Simulation summary

Crystal & Space group & experiment & Theory & V/N [Å³ per atom] \\
\hline
SrZnNiO₃ & No. 59 & - & r²SCAN+U & 12.1 \\
Li₃Nb₃Mo₄B₂₀ & No. 10 & - & DFT (r2SCAN) & 9.0 \\
GeSbAsSe₅ & No. 33 & - & r²SCAN+rVV10 & 26.6 \\
BiCu₂O₂(PO₄) & No. 62 & volume = 11.86 Å³/atom (diffraction) & r²SCAN+U & 11.9 \\
Li₂Ca₅As₂S₃ & No. 166 & - & r²SCAN+rVV10 & 21.7 \\
CoPd₉Tl₂As₂ & No. 35 & - & DFT (r2SCAN) & 16.3 \\
ZrC₂N₄ & No. 161 & - & r²SCAN+rVV10 & 9.2 \\
LiBa3Ni2N3 & Cccm & - & DFT (r2SCAN) & 19.5 \\